DFT results

| Compound | Symmetry | System | observed | Method | Remark | Average volume per atom [A^3/atom] |
|---|---|---|---|---|---|---|
| B2 ZrRu | Pm-3m | at 3 GPa | ZrRu (Pm-3m) at ambient pressure: volume = 17.16 Å³/atom (diffraction) | PBE | - | 17.1 |
| AsGaS2Te | Imm2 | - | - | r2SCAN | - | 27.7 |
| Mg3VN3 | Cmcm | - | - | PET-OMAD-S (machine-learned potential) | - | 11.8 |
| GaAs | - | under biaxial strain of -3% in the (001) plane | unstrained GaAs (F-43m): volume = 22.59 Å³/atom (diffraction) | GFN1-xTB (tight binding) | - | 23.3 |
| RhCo | R$\bar{3}$m, rhombohedral | - | - | PBEsol | - | 12.2 |
| SiGe$_3$ | P$\bar{4}$m2, tetragonal | under biaxial strain of +1.2% in the (001) plane | - | PBEsol | - | 22.5 |
| cubic PbTiO3 | Pm-3m | started as Pmmm | PbTiO3 (P4mm): volume = 12.63 Å³/atom (diffraction) | SevenNet-l3i5 (machine-learned potential) | - | 12.5 |
| PbAl$_2$SnO$_6$ | I$\bar{4}$2m, tetragonal | pressurized to 10 GPa | - | PET-OMat-S (machine-learned potential) | - | 10.3 |
| Ru | - | under biaxial strain of +1% in the (0001) plane | unstrained Ru (P63/mmc): volume = 13.57 Å³/atom (diffraction) | PBEsol | - | 13.5 |
| Ti$_2$TaW$_3$ | P3m1, trigonal | - | - | rVV10 | - | 16.7 |
| zinc-blende GaSb | F-43m | - | - | PBEsol+D3(BJ) | - | 28.2 |
| ZrCo$_2$ | Fd$\bar{3}$m, cubic | - | volume = 13.89 Å³/atom (diffraction) | PBEsol | - | 13.1 |
| MgCd7S6Se2 | P3m1 | - | - | PBEsol | - | 25.4 |
| YHo$_3$N$_4$ | Pm$\bar{3}$m, cubic | - | - | r2SCAN | - | 14.4 |
| CsTaS3 | P63mc | - | - | r2SCAN | - | 28.8 |
| Mo4SSe7 | P3m1 | - | - | GFN1-xTB (tight binding) | doubtful: it relaxed to a cell whose proportions differ from the given one's by over 8% | 20.0 |